r2SCAN run on AgMg2GaSe4 (I-42m, No. 121) finished: shear modulus = 18 GPa, Young's modulus = 48 GPa
r2SCAN+U run on Sr2Co(BO3)2 (C2/m, No. 12) finished: volume = 11.4 Å³/atom
r2SCAN run on natisite-type Li2TiSiO5 finished: density = 3.11 g/cm³, energy above competing phases = -16 meV/atom, cohesive energy = 5.92 eV/atom
strained cells' stresses (r2SCAN) run on HgZn2Te3 (Imm2, No. 44), temperature: 600, bands: hse06, carriers: holes, doping: 19 finished: longitudinal modulus, as AMSET was given it = 74 GPa
r2SCAN run on zinc-blende CdTe (F-43m, No. 216) finished: formation energy = -0.57 eV/atom; vs observed: formation enthalpy -93 kJ/mol
r2SCAN run on (201)-oriented RuIr2Te6 surface (C2/m, No. 12) finished: work function = 4.94 eV
r2SCAN run on zinc-blende ZnSe (F-43m) finished: electronic permittivity by r2SCAN = 6.40; vs observed: electronic permittivity 5.7
r2SCAN run on RbNa3Hg4 (Pmma), (001) surface finished: surface energy = 0.30 J/m2
r2SCAN run on Zr8C3N2 (R-3m) finished: mean ε2 of the transitions between bands from 800 to 2500 nm = 33.0, mean absorption of a small sphere in water from 700 to 1350 nm = 5.78 μm² per μm³, mean absorption of a small sphere in water from 400 to 700 nm = 20.3 μm² per μm³
r2SCAN run on Ti3ZnN (P4/mbm, No. 127) finished: density = 5.43 g/cm³, cohesive energy = 5.05 eV/atom, states at Fermi level = 0.648 per eV per atom
r2SCAN run on K2LiVO4 (C2/m, No. 12) finished: volume = 15.0 Å³/atom; vs observed: volume 15.24 Å³/atom (diffraction)
strained cells' levels (r2SCAN, without spin-orbit coupling) run on CuGa2AsTe2 (I-4m2, No. 119), temperature: 300, bands: hse06, carriers: holes, doping: 19 finished: holes' deformation potential = 2.5 eV
r2SCAN run on Ni2InGe (P21/m) finished: shear modulus = 49 GPa, Young's modulus = 130 GPa
PET-MAD, anharmonic (SCPH), on a structure that the potential relaxed and DFT didn't run on chalcopyrite AgAlS2, temperature: 300 finished: lowest static frequency in the superlattice at 300 K by SCPH in a learned potential = 30 cm⁻¹, static frequency of the softest mode that doubles the cell at 300 K by SCPH in a learned potential = 34 cm⁻¹, static frequency of the lowest optical mode at Γ, if it's polar, at 300 K by SCPH in a learned potential = 37 cm⁻¹, anharmonicity σ, with zero-point motion, at 300 K by SCPH in a learned potential = 0.26, vibrational free energy at 300 K by SCPH in a learned potential = -10.0 meV per atom, temperature from which it is stable by SCPH in a learned potential = 0.0 K
r2SCAN+D4 run on (001)-oriented BiScS3 surface (P2_1/m, No. 11) finished: ionization energy = 6.25 eV
r2SCAN+U with the gap of HSE06, with independent particles run on CrTiO4(SO4) (P1, No. 1) finished: film's extinction coefficient k at 365 nm = 0.18, film's refractive index n at 365 nm = 2.52